First-principles data

ZrNi2Si2 (I4/mmm) (-0.75% uniaxial strain along [001]) was studied in HSE, where its density of electronic states g(E) within roughly 0.2 eV on either side of the Fermi level equals 0.351 states/eV per atom, its strain energy equals 0.284 meV per atom and its uniaxial stress (tension positive) equals -1.142 GPa.
Al3AsP2 (Imm2, #44) was studied in GGA-PBEsol, where its formation energy equals -0.53 eV atom⁻¹.
strontium magnesium nitride (SrMg2N2) (P-3m1, #164) (-1.5% uniaxial strain along [1-100]) was studied in MN12-SX, where its calculated smallest direct gap equals 3.085 eV.
intermetallic Cu3Zn (P4/mmm, #123) was studied in r²SCAN+SOC, where its density of electronic states g(E) within roughly 0.2 eV on either side of the Fermi level equals 0.280 states/eV per atom and its avg. Fermi velocity vF equals 10.02 10⁵ m/s.
intermetallic HfZrInAl (P4mm, #99) was studied in HSE, where its density of electronic states g(E) within roughly 0.2 eV on either side of the Fermi level equals 0.538 states/eV per atom, its avg. Fermi velocity vF equals 5.021 10⁵ m/s, its polycrystalline shear modulus in the Voigt-Reuss-Hill approximation equals 63.47 GPa, its aggregate Young's modulus Y (VRH) equals 159.0 GPa, its C11 equals 198.1 GPa and its C12 equals 63.48 GPa.
ScTi2Al4 (I4/mmm) was studied in GGA-PBEsol, where its density of electronic states g(E) within roughly 0.2 eV on either side of the Fermi level equals 0.943 states/eV per atom, its polycrystalline shear modulus in the Voigt-Reuss-Hill approximation equals 67.91 GPa, its aggregate Young's modulus Y (VRH) equals 167.3 GPa, its C11 equals 169.7 GPa, its C12 equals 89.91 GPa and its C13 equals 63.21 GPa.
P2SiZn (Pna2_1, #33) was studied in HSE (remark: without LO-TO splitting), where its maximum zone-center phonon frequency (no LO-TO splitting) equals 512 cm^-1. Measurements on P2SiZn (I-42d) find a highest zone-centre phonon of 494 cm⁻¹ (optical phonon spectroscopy).
Within GGA-PBEsol, Al2As3In3Sb2 (R3m, #160) (-2% uniaxial strain along [1-100]) is found to have a volume of 28.3 Å³/atom.
intermetallic CaAuZn2Sn (I4mm, #107) was studied in MACE-MPA-0 (machine-learned potential), where its lowest Γ-point phonon frequency excluding acoustic modes (imaginary reported as negative) equals 44.41 cm^-1.
HfZr2Ru3 (P4/mmm) was studied in HISS, where its calculated VBM–CBM gap equals 0.00 eV.
Within optB88-vdW, cadmium mercury sulfide (CdHg4S5) (I-4, #82) is found to have a calculated VBM–CBM gap of 0.00 eV.
Within OFR2, HoCo3B2 (P6/mmm) (+3% uniaxial strain along [11-20]) is found to have a net magnetic moment μ of 0.73 μ_B/atom. Experimentally, unstrained HoCo3B2 (P6/mmm) has a saturation moment per atom of 1.627 μB (magnetization at 4.2 K up to 7 T).
gold aluminum gallium selenide (Au3AlGa2Se6) (C2/m, #12) was studied in HSE, where its calculated VBM–CBM gap equals 1.13 eV.
Within r²SCAN, γ-TiCu (P4/nmm) (-3% biaxial strain in the (110) plane) is found to have a lowest Γ-point phonon frequency excluding acoustic modes (imaginary reported as negative) of 168.7 cm^-1.
Within sX-LDA, Hf2N2S (Immm, #71) (-2.4% uniaxial strain along [010]) is found to have a calculated smallest direct gap of 2.768 eV.
α-CdO4S (Pmn2_1, #31) (at 4 GPa) was studied in r²SCAN (remark: without LO-TO splitting), where its maximum zone-center phonon frequency (no LO-TO splitting) equals 1129 cm^-1.